First-principles data

crystal; symmetry; system; functional; remark; result; experiment
ordered SnZnSe₁.₇₅Te₀.₂₅; #156; on the lattice of Hg4Zn4Se7Te; AM05; -; theoretical bandgap energy 0.0 eV; -
alpha-cristobalite SiO₂; -; +4.5% shear strain between [001] and [110]; rMS-RPBEl; -; "directionally averaged hole effective mass (harmonic mean) 1.671 m_e; strain energy 7.717 meV atom⁻¹; tangential stress 3.481 GPa"; -
Co₂NiAl; #123; -; HSEsol; -; theoretical bandgap energy 0.0 eV; -
Zr₂OsCo; #166; -3% biaxial strain in the (110) plane; HISS; not the ground state; "near-Fermi-level density of states (DOS, window half-width ≈ 0.4 eV) 0.367 states/eV per atom; highest spin moment of any atom 1.834 μ_B"; -
Pt₄Cu₃; #146; -; GGA-PBEsol; -; enthalpy of formation -0.1 eV per atom; -
Sn₂PtS₃Se₃; #156; -; HSE06+D3; -; "length of lattice vector a 3.687 Å; lattice constant c 17.75 Å; mass per unit volume 6.087 g/cm3; mean nearest-neighbour distance 2.548 Å; shortest Pt nearest-neighbour distance 2.421 Å; largest Pt–ligand distance in the first coordination shell 2.480 Å"; -
KNaPuCl₆; #8; +3% biaxial strain in the (001) plane; MACE-MPA-0 (machine-learned potential); -; V/N 35 Å³ per atom; -
ZnGa₃; #65; -; GGA-PBEsol; -; enthalpy of formation 0.0 eV per atom; -
SnGe₄Si₇; #156; +1.5% biaxial strain in the (0001) plane; vdW-DF2; -; V/N 25 Å³ per atom; -
Rb2AgTlF6; C2/m; +1% uniaxial strain along [100]; PET-OMAD-S (machine-learned potential); -; V/N 18 Å³ per atom; -
CH₄N₂Te; #18; -; r2SCAN+D3(BJ); -; directionally averaged hole effective mass (harmonic mean) 0.916 m_e; -
InGa5P2Sb4; P3m1; at 3 GPa; r2SCAN meta-GGA; -; V/N 26 Å³ per atom; -
Na₅H₄F; #166; -1% biaxial strain in the (0001) plane; mBJ; -; directionally averaged hole effective mass (harmonic mean) 4.591 m_e; -
Ru₃Ni₇; #12; -; HSE06 hybrid DFT; doubtful: it includes the strain energy of another functional's geometry; enthalpy of formation 0.0 eV per atom; -
AuCN; #183; -; PBEsol+D3(BJ); doubtful: it relaxed to a cell whose proportions differ from the given one's by over 8%; enthalpy of formation 0.5 eV per atom; -
SrLa2SnO6; R-3; -; LAK; -; enthalpy of formation -3.1 eV per atom; -
Ba2SOCl2; C2; -; HSE06+D3; -; theoretical bandgap energy 3.6 eV; -
MgRh₄Al₃; #65; +0.5% biaxial strain in the (001) plane; MS-PBEl; -; theoretical bandgap energy 0.0 eV; -
CuOF; C2/m; -; SevenNet-0 (machine-learned potential); doubtful: it includes the strain energy of another functional's geometry; enthalpy of formation -0.7 eV per atom; -
ScNi₃Si₂; #191; -; MACE-MPA-0 (machine-learned potential); -; V/N 13 Å³ per atom; -
AgZn₅; #65; -2.25% uniaxial strain along [010]; MACE-MPA-0 (machine-learned potential); -; V/N 15 Å³ per atom; -
Au₂GaSn₂; #36; -2.4% uniaxial strain along [010]; HSE12s; -; V/N 24 Å³ per atom; -
TiCo6Pt5; Cmmm; on the lattice of TiCo6Al5; r2SCAN meta-GGA; doubtful; theoretical bandgap energy 0.0 eV; -
ordered LiGaSe₁.₅Te₀.₅; #5; -; GGA-PBEsol; -; bulk modulus 36 GPa; -
LaZrAgN; #63; -1% biaxial strain in the (100) plane; r2SCAN-L; -; near-Fermi-level density of states (DOS, window half-width ≈ 0.2 eV) 0.606 states/eV per atom; -
ZnWN₂; #194; -; GGA-PBEsol; without LO-TO splitting; highest Γ-point phonon frequency 728 cm⁻¹; -
CuGa₂Te₄; #42; -; GGA-PBEsol; -; V/N 28 Å³ per atom; -
Sr₂CoWO₆; #225; -; WC; -; "near-Fermi-level density of states (DOS, window half-width ≈ 0.2 eV) 0.432 states/eV per atom; spin polarisation in the vicinity of the Fermi level -94.70 %; highest spin moment of any atom 2.565 μ_B"; Sr2CoWO6 (P21/c): ordered moment = 2.35 μB (powder, for Co, 4 K, neutron diffraction)
Co₄Pt₃Ni; #71; -; GGA-PBEsol; -; enthalpy of formation -0.1 eV per atom; -
YFe₂O₆; #162; -; WC; -; highest spin moment of any atom 1.830 μ_B; -
AgCuO₂; #14; -; GGA-PBEsol; -; V/N 11 Å³ per atom; volume = 11.88 Å³/atom (diffraction)
Li3NpO4; Fmmm; -; GGA-PBEsol; -; magnetization M 0.2 μ_B/atom; -